DFT results

alpha-cristobalite SiO2 (P4_12_12); r²SCAN; computed smallest direct gap: 6.135 eV [lab value: SiO2 (P42/mnm): optical gap 8.75 eV (single crystal, 290 K, optical absorption threshold)]
Na2PdC2 (P-3m1); PBEsol; computed smallest direct gap: 0.785 eV [lab value: smallest direct gap 2.09 eV (powder, diffuse reflectance)]